Calculated properties

Ca₄Pd₃PtZn₂ in C2 by hybrid DFT (HSE06) => formation energy -0.8 eV/atom
Hf₂Zr₂S₅Te₃ in Pm by r²SCAN+D3(BJ) => lattice constant a 6.479 Å, lattice constant b 3.709 Å, lattice constant c 13.03 Å, density 5.760 g/cm³, mean distance to the nearest neighbour 2.625 Å, β of the conventional cell 94.24 °
ZrNb2N in P4/nmm by PBEsol+SOC => density of states within about 0.2 eV of the Fermi level 0.732 states/eV per atom
Mo₃TaC₂N₂ in R3̄m by DFT (PBEsol) => density of states within about 0.2 eV of the Fermi level 0.539 states/eV per atom
K₂CuC₂O₆ in Fdd2, under 3 GPa pressure by HLE16 => net magnetic moment 0.1 μB/atom
Sc₃GaAl₃N₇ in R3m by PET-MAD-S 1.6 (machine-learned potential) => shear modulus (Hill average) 156.9 GPa, Young's modulus (Hill average) 382.0 GPa, elastic constant C11 474.2 GPa, elastic constant C12 127.0 GPa, elastic constant C13 76.90 GPa, elastic constant C33 516.4 GPa
Rb4CuAgP2 in C2/m, C2/m order with 100% unlike pairs by hybrid DFT (HSE06) => volume 31 Å³/atom
TiCl₂ in Fmm2 by r²SCAN+rVV10 => theoretical smallest direct gap 1.081 eV
CsNbCl6 in F-43m by WC => mean electron effective mass 2.49 m_e
SrVF₆ in Fm3̄m by r²SCAN+SOC => net magnetic moment 0.1 μB/atom
Hf₂OsAl₃ in P6₃/mmc by AM05 => volume 16 Å³/atom
CdPb₄Se₅ in I4/mmm by DFT (r2SCAN) => mean electron effective mass 0.21 m_e
wurtzite GeC, ε_biax = -2.25% in the (0001) plane, all other strains zero by DFT (PBEsol) => theoretical smallest direct gap 3.536 eV
BaAl₂ZrO₆ in R3̄ by vdW-DF2 => formation energy -3.4 eV/atom
δ-WN in P-6m2 by WC => density of states within about 0.2 eV of the Fermi level 0.508 states/eV per atom, mean Fermi velocity 7.141 10⁵ m/s
Y₂ScAlO₆ in R3̄, +1.6% strain along the [0001] axis, no transverse cell relaxation by SevenNet-l3i5 (machine-learned potential) => lowest optical phonon at the zone centre (negative if imaginary) 111.2 cm⁻¹
MgAgAs-type HfNiSn by SevenNet-0 (machine-learned potential) => volume 19 Å³/atom; vs experiment: volume 18.76 Å³/atom (diffraction)
W₂MoReSe₈ in Imm2, ε_biax = +3% in the (010) plane, all other strains zero by GFN1-xTB (tight binding) (remark: doubtful: it relaxed to a cell whose proportions differ from the given one's by over 8%) => density of states within about 0.4 eV of the Fermi level 0.248 states/eV per atom, energy relative to the unstrained cell 15.28 meV/atom, mean in-plane stress, positive in tension 4.272 GPa
BaRuPtO₆ in P3̄1c by DFT (PBEsol) => volume 15 Å³/atom
CoFe₃N₄ in Fmm2 by DFT (PBEsol) => theoretical band gap 0.0 eV
Sr₆SiGeO₂ in P4/mmm by SevenNet-l3i5 (machine-learned potential) (remark: without LO-TO splitting) => highest zone-center phonon frequency 290 cm-1
Ir₇Ge₂Si₂ in P3m1 by DFT (LDA) => density of states within about 0.4 eV of the Fermi level 0.574 states/eV per atom
cubic perovskite SrFeO₃, ↑↑↓ spin order by DFT (LDA) => largest spin moment on one atom 2.582 μB, energy relative to the parallel start 244.0 meV per Fe atom; vs experiment: SrFeO3 (cubic perovskite, Pm-3m): ordered moment 2.7 μB (for Fe, 77 K, stoichiometric, helical order)
TiRuAl2 in F-43m by DFT (PBEsol) => hole mass (harmonic mean over directions) 0.611 m_e
PtCuPTe2 in Cmc21, -1% biaxial strain in the (100) plane by DFT (r2SCAN) => density of states within about 0.2 eV of the Fermi level 0.189 states/eV per atom, energy relative to the unstrained cell 2.386 meV/atom, mean in-plane stress, positive in tension -1.722 GPa
BaAgCuBi₂ in P4/nmm by AM05 => volume 26 Å³/atom
TiTaV₂C₄ in C2/m, at the lattice parameters of HfTaV₂C₄ by DFT (PBEsol) => density of states within about 0.2 eV of the Fermi level 0.481 states/eV per atom
Na₃AlF₆ in I4/mmm, under 10 GPa pressure by DFT (LDA) (remark: doubtful) => hole mass (harmonic mean over directions) 4.308 m_e
TaNb₂Mo₈ in C2/m, biaxially strained by -1% in the (001) plane by hybrid DFT (HSE06) => volume 16 Å³/atom
TiReS₄ in P3̄m1, under 1 GPa pressure by rev-vdW-DF2 => density of states within about 0.4 eV of the Fermi level 0.630 states/eV per atom, largest spin moment on one atom 0.001 μB
Mg₄Sn₃S₇ in Imm2, under 1.5 GPa pressure by hybrid DFT (HSE06) => lattice constant a 3.777 Å, lattice constant b 5.508 Å, lattice constant c 27.49 Å, density 3.936 g/cm³, mean distance to the nearest neighbour 2.617 Å, shortest distance from Mg to its first shell of neighbours 2.530 Å
ZnIrF₆ in R3̄ by DFT (r2SCAN) => shear modulus (Hill average) 24.05 GPa, Young's modulus (Hill average) 59.74 GPa, elastic constant C11 58.94 GPa, elastic constant C12 11.42 GPa, elastic constant C13 36.61 GPa, elastic constant C33 90.97 GPa